Computed values

PET-MAD-S 1.6 (machine-learned potential) run on ZnTe (F-43m) finished: mean atomic volume = 28.5 Å3/atom; vs lab value: volume = 28.22 Å³/atom (diffraction)
DFT-PBEsol run on Rb2Sn2Cl5Br (Cmmm) finished: mean atomic volume = 34.1 Å3/atom
r²SCAN+D3(BJ)-ATM run on Zr3TaC4 (Pm-3m) finished: mean atomic volume = 12.4 Å3/atom
DFT-PBEsol run on AlB2-type TiB2 (P6/mmm) finished: mean atomic volume = 8.4 Å3/atom; vs lab value: volume = 8.55 Å³/atom (diffraction)
PBE+D3 run on MgZnSi2O6 (R3) finished: mean atomic volume = 9.1 Å3/atom
PET-OMAD-S+D3(BJ) (machine-learned potential) run on Cd5HgS3Te2Se (Pm) finished: mean atomic volume = 27.3 Å3/atom
PET-OMat-S (machine-learned potential) run on TiNiSi4 (R-3m) finished: mean atomic volume = 14.8 Å3/atom
DFT-PBE run on YIn2N3 (Immm) finished: mean atomic volume = 13.6 Å3/atom
MACE-MPA-0 (machine-learned potential) run on PtPdSi2 (Pmn2_1) finished: mean atomic volume = 15.0 Å3/atom
SevenNet-0 (machine-learned potential) run on wurtzite InSb (P63mc) finished: mean atomic volume = 36.6 Å3/atom; vs lab value: InSb (F-43m): volume = 34.12 Å³/atom (diffraction)
DFT (LDA) run on beta-Sn (I4_1/amd) finished: mean atomic volume = 26.0 Å3/atom; vs lab value: volume = 27.05 Å³/atom (diffraction)
PET-OMat-S+D3(BJ) (machine-learned potential) run on paraguanajuatite (Bi2Se3) finished: mean atomic volume = 28.4 Å3/atom; vs lab value: volume = 28.38 Å³/atom (diffraction)
SevenNet-0 (machine-learned potential) run on SnGeSi2O8 (C2) finished: mean atomic volume = 16.3 Å3/atom
DFT-PBEsol run on YSc2GaN4 (Pmm2) finished: mean atomic volume = 11.7 Å3/atom
MACE-MPA-0+D3(BJ) (machine-learned potential) run on beta-GaS finished: mean atomic volume = 22.1 Å3/atom; vs lab value: volume = 21.57 Å³/atom (diffraction)
DFT-PBE run on zincblende MgS finished: mean atomic volume = 23.1 Å3/atom; vs lab value: MgS (Fm-3m): volume = 17.61 Å³/atom (diffraction)
DFT (LDA) run on LuB2C2 (P4/mbm) finished: mean atomic volume = 9.2 Å3/atom; vs lab value: volume = 9.76 Å³/atom (diffraction)
PET-MAD-S 1.6+D3(BJ) (machine-learned potential) run on CaCl2 (Fm-3m) finished: mean atomic volume = 24.6 Å3/atom; vs lab value: CaCl2 (Pnnm): volume = 28.09 Å³/atom (diffraction)
DFT-PBE run on ordered Zr1.5Ti0.5N (Amm2) finished: mean atomic volume = 15.2 Å3/atom
DFT-PBE run on Bi3GaO6 (R3) finished: mean atomic volume = 15.2 Å3/atom
DFT-PBE run on HfW5N6 (P-31m) finished: mean atomic volume = 10.5 Å3/atom
DFT (LDA) run on ordered CoAl0.25Ga0.75 (Im-3m) finished: mean atomic volume = 11.1 Å3/atom
AM05 run on rutile WO2 (P4_2/mnm) finished: mean atomic volume = 11.0 Å3/atom; vs lab value: WO2 (P21/c): volume = 11.09 Å³/atom (diffraction)
DFT-r2SCAN run on MgCdZn6O8 (Cm) finished: mean atomic volume = 12.3 Å3/atom